TaVPd (space group P4mm), at 4.5 GPa
functional: r²SCAN
average volume per atom: 15.1 Å³ per atom

CClN (space group #44)
functional: r²SCAN+D3(BJ)
average volume per atom: 21.5 Å³ per atom
experiment: CClN (Pmmn): volume = 21.63 Å³/atom (diffraction)

Cd3Zn3SeTe5 (space group #10)
functional: r²SCAN
average volume per atom: 25.4 Å³ per atom

Pd8CuAgIn6 (space group #139)
functional: SevenNet-l3i5 (machine-learned potential)
average volume per atom: 17.4 Å³ per atom

C9H5F3MoO3 (space group #1), at p = 8 GPa
functional: PET-OMat-S+D3(BJ) (machine-learned potential)
average volume per atom: 9.2 Å³ per atom
experiment: C9H5F3MoO3 (P1) at ambient pressure: volume = 12.06 Å³/atom (123 K, diffraction)

Ta2NiSi2 (space group P4/mbm)
functional: revTPSS
average volume per atom: 14.0 Å³ per atom

Li6WO6 (space group R-3)
functional: PBEsol
average volume per atom: 9.3 Å³ per atom

Zr4BN3 (space group #221)
functional: PET-OMat-S (machine-learned potential)
average volume per atom: 12.7 Å³ per atom